According to HSE06 hybrid DFT, Ba2SbTaO6 in C2/m has a theoretical minimum direct band gap of 2.687 eV.

At the optB88-vdW level, NiZnCl6 in R-3 (lattice fixed to that of NiCuCl6) shows a theoretical minimum direct band gap of 0.320 eV.

At the HSE06 hybrid DFT level, Sr3Al3Si2SbO14 in P321 shows a theoretical minimum direct band gap of 6.051 eV.

According to HSE06 hybrid DFT, BiInSe2 in R-3m (remark: doubtful: the k-points may have missed a band edge, or a crossing of bands) has a theoretical minimum direct band gap of 0.159 eV.

At the MS1 level, Ca2ScIn3O8 in Cm shows a theoretical minimum direct band gap of 2.964 eV.

At the WC level, Ga4PAsSb2 in Amm2 (at 1 GPa) (remark: doubtful: the gap is so narrow that the bands may be crossed or inverted) shows a theoretical minimum direct band gap of 0.032 eV.

According to LDA (VWN), YInS3 in Cmc21 has a theoretical minimum direct band gap of 1.622 eV.

At the DD-r2SCANH level, Ca3Al2O6 in I4/mmm shows a theoretical minimum direct band gap of 5.909 eV.

At the LAK level, 3R-molybdenum(IV) selenide shows a theoretical minimum direct band gap of 1.725 eV. In the lab, MoSe2 (P63/mmc) shows a smallest direct gap of 1.57 eV (300 K, A exciton transition energy, exciton binding not added).

According to r2SCAN meta-GGA, Ag4Zn2TiGeS8 in C2 has a theoretical minimum direct band gap of 1.775 eV.

According to DFT (PBEsol), sodium hexafluorozirconate(IV) in P-31m has a theoretical minimum direct band gap of 7.122 eV.

At the DD-PBE0 level, ordered Cs0.25Rb0.25Li0.5Br in Imm2 (strained +1.2% in shear between [100] and [010]) shows a theoretical minimum direct band gap of 6.946 eV.

At the DD-r2SCANH level, C10H10O4S2 in P-1 shows a theoretical minimum direct band gap of 5.505 eV.

At the GLLB-SC level, carbon diselenide in P4_2/mnm (at a pressure of 6 GPa) shows a theoretical minimum direct band gap of 1.863 eV.

According to HSE06+D3(BJ), CuGaP2Se6 in P-31c has a theoretical minimum direct band gap of 1.200 eV.

At the sX-LDA level, orthorhombic copper cadmium germanium sulfide shows a theoretical minimum direct band gap of 1.817 eV. In experiments on Cu2CdGeS4 (Pmn21), the band gap is 2.05 eV (orthorhombic wurtzite-like, quoted from earlier experiment).

At the SCAN0 level, TiGeO4 in I-4 shows a theoretical minimum direct band gap of 7.462 eV.

According to evGW0@r2SCAN, Al2SSeTe in Cm has a theoretical minimum direct band gap of 2.715 eV.

According to DD-RSH-CAM, Ti2P2O9 in P2_1/c (uniaxial [010] strain of +0.8%) has a theoretical minimum direct band gap of 7.407 eV.

At the HSE06 hybrid DFT level, La3Li3Sb4 in I-43d shows a theoretical minimum direct band gap of 0.585 eV.

At the HSE06+D3 level, C4H4N8 in P2_1/c (at a pressure of 1 GPa) shows a theoretical minimum direct band gap of 3.570 eV.

According to DFT-LDA, argyrodite Li6PO5Cl has a theoretical minimum direct band gap of 5.777 eV.

According to DFT-LDA, ordered MgPbS0.5Se1.5 in P3m1 has a theoretical minimum direct band gap of 1.617 eV.

According to TASK, ordered Sn0.5Ge0.25Si0.25O2 in I-4 has a theoretical minimum direct band gap of 3.283 eV.